Computed values

tetragonal Pd$_8$Mg (110) (I4/mmm, no. 139), 11.7-Å-thick slab | r²SCAN | workfunction 5.0 eV
tetragonal Co$_3$ZrHf$_2$ (110) (P4/mmm, no. 123), 6.6-Å-thick slab | HSE12s (remark: doubtful) | workfunction 4.0 eV
tetragonal Au$_4$Mn$_3$ (110) (I4/mmm, no. 139), 4.7-Å-thick slab | r²SCAN (remark: not the ground state) | workfunction 4.4 eV
IrNi5 (Cm), (010) surface, 7.6 Å film | HSE (remark: doubtful) | workfunction 4.2 eV
monoclinic platinum ditelluride (C2/m, no. 12), 2D slab, 3 layers thick | rVV10 | workfunction 4.6 eV; vs observed: PtTe2 (1T, P-3m1): work function = 4.65 eV (single crystal, (001) face, ultraviolet photoelectron spectroscopy)
orthorhombic AlPt$_4$Sc$_2$Ge (010) (Amm2, no. 38), 5.3-Å-thick slab | r²SCAN | workfunction 4.1 eV
Al$_4$Ni$_3$Ru$_2$Ti, (110) surface slab, about 8 Å thick, with platinum in place of the outermost aluminum | DFT-LDA | workfunction 5.4 eV
tetragonal AgAu$_4$Nb (110) (P4/mmm, no. 123), 8.1-Å-thick slab | DFT-LDA | workfunction 5.0 eV
tetragonal Ag$_3$Ti$_2$ (110) (P4/nmm, no. 129), 9.4-Å-thick slab | rMS-RPBEl | workfunction 4.1 eV
1T-palladium diselenide (11$\bar{2}$0), 9.4-Å-thick slab | HISS | workfunction 5.2 eV; vs observed: PdSe2 (puckered pentagonal layered, Pbca): work function = 4.88 eV (film, 20 layers, Kelvin probe force microscopy)
CaRhSi (P4/nmm), (100) surface, 10.2 Å film | mBEEF | workfunction 3.5 eV
Pd5Te (C2/m), (110) surface, 9.2 Å film | GGA-PBEsol | workfunction 5.0 eV
molybdenum ditelluride, Nb-on-Mo substitution in a sheet, on 1 of 12 sublattice sites | GGA-PBEsol | workfunction 5.0 eV
hexagonal MoHfAs (10$\bar{1}$0) (P$\bar{6}$2m, no. 189), 12.2-Å-thick slab | GGA-PBEsol | workfunction 4.1 eV
hexagonal Co$_5$W (10$\bar{1}$0) (P$\bar{6}$2m, no. 189), 11.3-Å-thick slab | GGA-PBEsol | workfunction 4.6 eV
hexagonal Cu$_2$Pd$_6$Ge (10$\bar{1}$0) (P$\bar{6}$2m, no. 189), 12.5-Å-thick slab | HSE | workfunction 4.6 eV